DFT results

DFT-HSE06 predicts that the (100) facet of Cd4HgSSe4 [Imm2] (film thickness 6.4 Å) has a calculated E_g of 2.0 eV. mBEEF predicts that Co2AlSiGe [Cm] has a calculated E_g of 0.0 eV. HISS predicts that the (110) surface of FeCoNi4 [Pmm2] (4.0 Å film) has a calculated E_g of 0.0 eV. GW (G0W0@PBEsol) predicts that LaTlI [P-3m1] has a calculated E_g of 0.2 eV. DFT-HSE06 predicts that Ag2ZnBr4 [P-42m] has a calculated E_g of 3.3 eV. DD-PBE0 gives Al2Te2BrI [P1] a calculated E_g of 3.2 eV. DFT-PBEsol gives the (010) surface of MnFe2Co8Ni [Cmm2] (15.7 Å film) a calculated E_g of 0.0 eV. evGW0@PBEsol predicts that the (100) facet of NaAlSe2 [I4/mcm] (film thickness 7.5 Å) has a calculated E_g of 4.8 eV. DFT-HSE06 gives the (100) surface of TlSbF6 [C2/m] (7.6 Å film) a calculated E_g of 5.8 eV. In experiments on bulk SrPd2Sb2 (CaBe2Ge2 type, P4/nmm), the band gap is 0 eV (a metal, no gap). HSEsol predicts that the (100) facet of CaBe2Ge2-type SrPd2Sb2 (film thickness 13.9 Å) has a calculated E_g of 0.0 eV. evGW0@r2SCAN gives half-Heusler TiPtGe a calculated E_g of 1.5 eV. DFT-PBEsol predicts that NbMnRu2 [C2/m] has a calculated E_g of 0.0 eV. HISS gives the (100) surface of LaRuGe [P4/nmm] (4.3 Å film) a calculated E_g of 0.0 eV. GW (G0W0@r2SCAN) gives the (110) surface of SrO2 [Immm] (9.1 Å film) (remark: doubtful) a calculated E_g of 5.0 eV. HSEsol predicts that the (001) surface of SrLaAu3 [Cmcm] (4.6 Å film) has a calculated E_g of 0.0 eV. rMGGAC gives the (100) facet of AgIBr2 [C2/m] (film thickness 7.4 Å) a calculated E_g of 1.4 eV. Experiment gives KLaS2 (R-3m) a band gap of 3.82 eV (doped, band edge in photoluminescence excitation). HSE12s predicts that the (11-20) surface of KLaS2 [R-3m] (6.4 Å film) has a calculated E_g of 2.7 eV. DD-r2SCANH+SOC predicts that Sc4C3 [I-43d] has a calculated E_g of 0.9 eV. DFT-PBEsol predicts that a (110) film of ordered Ba0.75Ca0.25 (approx. thickness 14 Å, Sr instead of the outermost Ba) has a calculated E_g of 0.0 eV. DFT-HSE06 predicts that the (100) facet of SrFeB [P4/nmm] (film thickness 3.7 Å) has a calculated E_g of 0.0 eV. rSCAN gives the (100) facet of ordered Ga0.2Al0.8N [I-4] (film thickness 13.9 Å) a calculated E_g of 1.2 eV. DFT-HSE06 gives a (010) film of FeCoSi (≈7-Å-thick layer) a calculated E_g of 0.0 eV. DFT-PBEsol predicts that the (100) facet of La2AlSi [P2_1/m] (film thickness 5.8 Å) has a calculated E_g of 0.0 eV. DFT-HSE06 gives a (100) film of MgAgCu2 (~10 Å thick ({110} of the parent tetragonal lattice), outermost Ag replaced by Au) a calculated E_g of 0.0 eV. r2SCAN+D3(BJ)-ATM gives the (10-10) surface of Y2CuAl3 [P63/mmc] (14.3 Å film) a calculated E_g of 0.0 eV. HISS predicts that the (11-20) facet of InAl2PSb2 [P3m1] (film thickness 6.4 Å) has a calculated E_g of 0.9 eV. optB88-vdW gives the (0001) facet of TaNi3 [R-3m] (film thickness 12.8 Å) a calculated E_g of 0.0 eV. SCAN0 predicts that BiAsSe2S [C2/m] has a calculated E_g of 1.2 eV. HISS predicts that the (100) facet of CsCdAs [P4/nmm] (film thickness 6.9 Å) has a calculated E_g of 1.0 eV. DFT-HSE06 gives the (11-20) surface of RhPt2Zn [R-3m] (9.6 Å film) a calculated E_g of 0.0 eV. DFT-HSE06 gives the (100) facet of NbSe4 [P4/mcc] (film thickness 17.6 Å) a calculated E_g of 0.0 eV. DFT-HSE06 gives LaLiIn5 [P4/mmm] a calculated E_g of 0.0 eV.